Task: estimate the GGA-PBEsol result for Mg2AlGa3O8 (No. 166) (shear strain of +1.5% between the [11-20] and [1-100] directions).
Answer: calculated E_gap 3.5 eV

Task: estimate the HISS result for Sc3Co2Zn (No. 123).
Answer: magnetization M 0.1 Bohr magnetons per atom

Task: estimate the LDA result for chalcopyrite ZnSiAs2 (I-42d).
Answer: formation energy from the elements -0.2 eV atom⁻¹
Experimentally, ZnSiAs2 (I-42d) has a formation enthalpy of -92.9 kJ/mol.

Q: What does HSE give for GeSi4C (No. 44) (remark: without LO-TO splitting)?
A: The highest-frequency Γ mode without LO–TO splitting is 610 cm-1.

Task: estimate the optB88-vdW result for YZr2N3 (No. 164).
Answer: calculated E_gap 0.0 eV

Q: What does r²SCAN give for BaAu2PbTe4 (No. 23)?
A: The volume per atom is 36 Å³ per atom.

Q: What does HSE give for La2Ti4PdRh3 (No. 38)?
A: The volume per atom is 20 Å³ per atom.

Q: What does LDA give for rock-salt cadmium monosulfide (No. 225) (biaxially strained by -0.5% in the (110) plane)?
A: The strain-induced change in total energy is 0.422 meV per atom and the mean biaxial stress (tension positive) is -0.714 GPa.

Q: What does HSE06+D3(BJ) give for Ti2Te5S (No. 6)?
A: The volume per atom is 24 Å³ per atom.

Task: estimate the MVS result for RbK2LaCl6 (No. 146) (ε_[0001] = +1.5%, uniaxial).
Answer: calculated smallest valence-to-conduction band gap at the same k-point 5.530 eV

Task: estimate the r²SCAN result for Ga2SSe2 (Cc) (remark: doubtful: two programs disagree under PBEsol).
Answer: avg. NN distance rNN 2.305 angstrom

Task: estimate the MACE-MPA-0 (machine-learned potential) result for SiGe3 (No. 160) (biaxially strained by -3% in the (0001) plane).
Answer: volume per atom 22 Å³ per atom

Q: What does HSE12 give for Ag2CdSiSSe3 (Cm) (-1% biaxial strain in the (001) plane)?
A: The calculated smallest valence-to-conduction band gap at the same k-point is 1.984 eV, the strain-induced change in total energy is 0.932 meV per atom and the mean biaxial stress (tension positive) is -0.604 GPa.

Q: What does LDA give for MgCu2SiS4 (No. 121)?
A: The formation energy from the elements is -0.8 eV atom⁻¹.

Q: What does HSE give for RhGeO4 (No. 65) (ε_[010] = +1%, uniaxial)?
A: The minimum optical phonon frequency ω_min at the Γ point (imaginary modes negative) is 154.0 cm-1.

Q: What does mBJ give for ScGaAlN3 (No. 156)?
A: The directional harmonic mean hole mass ⟨1/mh*⟩⁻¹ is 0.808 m₀.

Task: estimate the GGA-PBEsol result for Rb2TiCl2I4 (C2/m).
Answer: polycrystalline transverse sound velocity 1.159 km/s and Debye temperature (elastic) 118.0 K

Q: What does r²SCAN give for L12 zirconium trialuminide (under 6 GPa pressure)?
A: The volume per atom is 16 Å³ per atom.
Experimentally, ZrAl3 (I4/mmm) at ambient pressure has a volume of 17.28 Å³/atom (diffraction).

Task: estimate the HSE result for RuPdP (No. 216).
Answer: formation energy from the elements -0.6 eV atom⁻¹

Task: estimate the WC result for Ca5Bi2O2 (No. 123).
Answer: directional harmonic mean hole mass ⟨1/mh*⟩⁻¹ 0.172 m₀ and highest Gamma-point phonon wavenumber of the calculated cell 429.9 cm-1

Q: What does HSE give for La2Ge2S3OCl2 (No. 6)?
A: The calculated smallest valence-to-conduction band gap at the same k-point is 1.976 eV and the directional harmonic mean hole mass ⟨1/mh*⟩⁻¹ is 1.692 m₀.

Task: estimate the r²SCAN result for AlB2-type manganese diboride (shear strain of +1.12% between the [0001] and [11-20] directions).
Answer: DOS near EF (about ±0.4 eV) 0.144 states/eV per atom, highest Gamma-point phonon wavenumber of the calculated cell 904.6 cm-1, strain-induced change in total energy 0.391 meV per atom and shear stress σs 1.412 GPa

Task: estimate the r²SCAN result for CsRb3H4Se4 (No. 1).
Answer: static dielectric constant κ 6

Task: estimate the r2SCAN+rVV10 result for MnAg2AuS4 (No. 121) (biaxially strained by +0.5% in the (001) plane).
Answer: calculated E_gap 0.0 eV